Computed values

Al₂Ni (Immm); GGA-PBE; density of states within about 0.2 eV of the Fermi level 0.267 states/eV per atom; mean Fermi velocity 7.723 10⁵ m/s; Drude plasma energy (mean over directions) 5.902 eV; resistivity times mean free path, ρλ (mean over directions) 12.61 10⁻¹⁶ Ω m²
CuMn₂AsSe₄ (Cm); DFT-LDA; largest spin moment on one atom 4.294 μB
Cu2SSe (P-6m2), at 9 GPa; GGA-PBE; volume 17.3 Å³/atom
NbNO (I4₁md), pressure: 8 GPa; GLLB-SC; hole mass (harmonic mean over directions) 0.646 m_e
tausonite (SrTiO₃), +2% strain applied along the [001] axis; DFT-LDA (remark: doubtful); hole mass (harmonic mean over directions) 1.181 m_e
AuIn4 (Ccce); r²SCAN; density of states within about 0.2 eV of the Fermi level 0.376 states/eV per atom
Ga3ScO6 (R3), R3 order with 39% unlike pairs; MACE-MPA-0+D3(BJ) (machine-learned potential); formation energy -2.47 eV/atom
Sn₃N₄ (I4̄3d); GGA-PBE (remark: doubtful: it includes the strain energy of another functional's geometry); formation energy 0.36 eV/atom
InGaSe₂ (P4/mmm), (001) in-plane biaxial strain of +3%; GGA-PBEsol; volume 23.1 Å³/atom
PbGeCSi (R3m); SevenNet-l3i5 (machine-learned potential); elastic constant C44 0.68 GPa
KNaH₂S₂ (Pm), (001) in-plane biaxial strain of -1%; r²SCAN (remark: without LO-TO splitting); highest zone-center phonon 2650 cm-1
alpha-GeTe (R3m), +3% biaxial strain in the (0001) plane; WC (remark: without LO-TO splitting); highest zone-center phonon 102 cm-1 [experiment: unstrained GeTe (rhombohedral ferroelectric, R3m): highest zone-centre phonon = 127 cm⁻¹ (Raman scattering)]
wurtzite AlSb (P63mc); PET-MAD-S 1.6+D3(BJ) (machine-learned potential) (remark: without LO-TO splitting); highest zone-center phonon 332 cm-1 [experiment: AlSb (F-43m): highest zone-centre phonon = 319 cm⁻¹ (infrared reststrahlen reflectivity)]
Ta2W3CN4 (I4/mmm); PET-MAD-S 1.6 (machine-learned potential); bulk modulus 311 GPa
Mg₂Pt₂TlHgSi₂ (P3m1), (0001) in-plane biaxial strain of +2.4%; GGA-PBE (remark: doubtful); energy relative to the unstrained cell 10.14 meV/atom
VMo₂S₃Se₃ (P3m1); LAK (remark: doubtful: it includes the strain energy of another functional's geometry); formation energy -0.78 eV/atom